At the DFT (LDA) level, CoAgCu2 (P2/m, #10) shows a volume of 12.1 Å³/atom. At the HSE06+D3(BJ) level, C4H9Cl2F3O3PSSb (P21/c) (remark: doubtful: the cell isn't fully relaxed) shows a calculated smallest direct gap of 5.239 eV and a hole mass (harmonic mean over directions) of 3.448 m_e. According to rev-vdW-DF2, GeSe (F-43m) has a formation energy of 0.05 eV/atom. Experimentally, GeSe (Pnma) has a formation enthalpy of -0.261 eV/atom (298.15 K, fluorine combustion calorimetry). At the revTPSS level, Hf2NbSe2Te4 (P3m1, #156) (+4.5% (0001) biaxial strain) shows a calculated band gap of 0.00 eV. According to hybrid DFT (HSE06), WV2O6 (C2, #5) (remark: not the ground state; doubtful) has a calculated band gap of 0.65 eV. At the r²SCAN+D3(BJ) level, C12H4I4O2S4 (P-1) shows a volume of 16.9 Å³/atom. Experimentally, it has a volume of 17.76 Å³/atom (300 K, diffraction). According to DFT (r2SCAN), Mg2RhCuO6 (R3, #146) has a volume of 9.9 Å³/atom. According to AM05, NpRh2Ge2 (I4/mmm, #139) (+0.5% (110) biaxial strain) has a net magnetic moment of 0.82 μB/atom. At the TASK level, Ga6AlN2P5 (Cm, #8) shows a calculated band gap of 1.68 eV. According to SOGGA, Ru6BSi2 (P-62m, #189) has a density of states within about 0.2 eV of the Fermi level of 0.747 states/eV per atom. At the r²SCAN+D3(BJ) level, SbS2 (C2/m, #12) (-1.5% (001) biaxial strain) shows a lattice constant a of 15.05 Å, a lattice constant b of 3.844 Å, a lattice constant c of 11.63 Å, a density of 4.369 g/cm³, a mean distance to the nearest neighbour of 2.333 Å and a shortest distance from S to its first shell of neighbours of 2.060 Å. According to hybrid DFT (HSE06), beta-CuCNS (R3m, #160) has a lattice constant a of 3.899 Å, a lattice constant c of 16.43 Å, a density of 2.802 g/cm³, a mean distance to the nearest neighbour of 1.479 Å, a shortest distance from S to its first shell of neighbours of 1.657 Å and a longest distance from S to its first shell of neighbours of 1.657 Å. Experiment gives CuCNS (R3m) a = 3.856, c = 16.453 Å (β, 3R, single crystal, X-ray diffraction). Experiment gives CuCNS (phase not stated) a density of 2.846 g/cm³. At the rev-vdW-DF2 level, bismuth selenide iodide (P21/m, #11) (-0.5% (100) biaxial strain) shows a calculated band gap of 1.22 eV. Experimentally, unstrained BiSeI (Pnma) has an optical gap of 1.3 eV (light polarised E parallel to c). At the DFT (PBEsol) level, ScCr2AlO6 (R3, #146) shows a volume of 9.8 Å³/atom. According to PBEsol+DMFT, Cr4Cu2CN (Pmm2, #25) (+1.5% [001] uniaxial strain) has a largest lasting moment of a d shell in the paramagnet of 1.049 μB, a largest instantaneous moment of a d shell of 2.331 μB and a mass enhancement of the quasiparticles of 1.684. According to TASK, Bi6WO12 (R-3, #148) has a calculated band gap of 3.32 eV. According to r²SCAN+SOC, ThPb (R-3m, #166) has an energy relative to the P4/mmm structure of 135.7 meV/atom. At the DFT (r2SCAN) level, calcite-type ferric borate (-1% [0001] uniaxial strain) shows a volume of 8.9 Å³/atom. Experimentally, unstrained FeBO3 (R-3c) has a volume of 8.95 Å³/atom (diffraction). At the hybrid DFT (HSE06) level, Sc5Ge3 (P63/mcm) (+3% biaxial strain in the (0001) plane) shows a volume of 21.0 Å³/atom. According to optPBE-vdW, bismuth triselenide (P21/m, #11) has a median energy of the optical transitions of 2.729 eV. At the DFT (r2SCAN) level, Ti2Co3Zn (P-3m1, #164) (cell parameters taken from Mn2Co3Zn) shows a density of states within about 0.4 eV of the Fermi level of 0.742 states/eV per atom. At the hybrid DFT (HSE06) level, Ag2CdSiS2Se2 (C2) shows a calculated band gap of 1.74 eV. According to vdW-DF3-opt1, InPb2 (I4/mmm, #139) has a density of states within about 0.2 eV of the Fermi level of 0.513 states/eV per atom. According to hybrid DFT (HSE06), ordered Mg0.25Hg0.25Cd0.5Te (R3m, #160) (cell parameters taken from MgHgZn2Te4) has a calculated smallest direct gap of 1.408 eV and a hole mass (harmonic mean over directions) of 0.225 m_e. At the DFT (LDA) level, MnCo2B4 (Immm, #71) shows a density of states within about 0.2 eV of the Fermi level of 0.421 states/eV per atom, a spin polarisation near the Fermi level of 38.24 %, a largest spin moment on one atom of 1.305 μB, a magnetocrystalline anisotropy (positive for an easy axis) of 0.005 meV/atom, a magnetocrystalline anisotropy per volume (positive for an easy axis) of 0.100 MJ/m³ and an orbital moment of the most magnetic element of -0.020 μB. At the DFT (r2SCAN) level, RhCo3Ni2Ga6 (I4/mmm) (+1.5% biaxial strain in the (110) plane) shows a density of states within about 0.4 eV of the Fermi level of 0.344 states/eV per atom, a spin polarisation near the Fermi level of 9.15 %, a largest spin moment on one atom of 1.184 μB, an energy relative to the unstrained cell of 3.278 meV/atom and a mean in-plane stress, positive in tension of 2.857 GPa. According to DFT (r2SCAN), HfRhCuZn (I-4m2, #119) has a density of states within about 0.2 eV of the Fermi level of 0.346 states/eV per atom and a mean Fermi velocity of 2.880 10⁵ m/s. According to rVV10, C14H12F4At2N2 (P21/c) (remark: without LO-TO splitting) has a highest zone-center phonon frequency of 3064 cm-1. According to HSE06+D3, bromoform (CHBr3) (P63, #173) (pressure: 8 GPa) (remark: doubtful) has a hole mass (harmonic mean over directions) of 0.754 m_e. According to PET-MAD-S 1.6 (machine-learned potential), Nb2VNi (Ama2, #40) (+1.6% [010] uniaxial strain) has a volume of 15.1 Å³/atom. According to r²SCAN+D3(BJ), C13H6S12 (P-1, #2) has a formation energy of 0.15 eV/atom. At the Stillinger-Weber (force field) level, ordered Cd0.25Zn0.75S (I-42m, #121) shows a shear modulus (Hill average) of 30.04 GPa, a Young's modulus (Hill average) of 80.04 GPa, an elastic constant C11 of 117.1 GPa, an elastic constant C12 of 69.77 GPa, an elastic constant C13 of 59.30 GPa and an elastic constant C33 of 106.9 GPa.